DFT results

crystal  symmetry  case  lab value  theory  remark  result
WMo3Te8  P-6m2  neutral Te vacancy (site 4 of 4), 36-atom cell, from the pure elements  -  DFT (PBE)  doubtful: it includes the strain energy of another functional's geometry  E_f 1.8 eV
NaYO₂  R-3m, #166  (11-20) slab, 6.8 Å thick  -  DFT (PBE)  -  surface energy per unit area 1.3 J/m2
ordered ZnSe₀.₇₅S₀.₂₅  P-43m, #215  -  -  DFT (LDA)  -  ΔE_mix vs. F-43m ZnS and F-43m ZnSe 7.374 meV atom⁻¹
BiTeI  P6₃mc, #186  2D form, 4 monolayers  -  r2SCAN+D3(BJ)  -  direction-averaged hole mass mh (harmonic mean) 0.956 m_0
K₂PbPCl  Cmmm, #65  (100) slab, 6.5 Å thick  -  DFT (PBE)  -  surface energy per unit area 0.0 J/m2
SiH  P-3m1, #164  2D form, 1L  -  DFT (LDA)  -  electron affinity χ 3.2 eV
hexagonal Na₃Sb  -  Ge_Sb defect, 1 of 6 replaced  -  DFT (r2SCAN)  -  cell spin magnetic moment 1 μ_B; maximum atom-resolved spin moment 0.231 μ_B
Pt₃Ni₄  C2/m, #12  -  -  MEAM (force field)  -  lowest zone-center optical phonon frequency (negative if imaginary) 95.41 1/cm
Ni12AlGeSi2  I4/mmm  -  -  SevenNet-0 (machine-learned potential)  -  heat of formation -0.4 eV per atom
AuO₂  I4₁/amd, #141  (001) slab, 9.5 Å thick  -  DFT (PBEsol)  -  avg. NN distance rNN 2.065 Å; vertical distance between the film's topmost and bottommost nuclei 8.148 Å; shortest interatomic distance 2.008 Å
1T-SnSSe  -  2D form, 1L  SnSSe (alloy, P-3m1): band gap = 1.59 eV (nanostructure, diffuse reflectance)  r2SCAN+rVV10  -  calculated band gap Eg 1.2 eV
Bi₂VAsO₈  C2, #5  -  -  PBE0  -  calculated widest DOS gap near the Fermi level EF 4.352 eV; calculated energy separation between the highest filled and lowest empty states 4.352 eV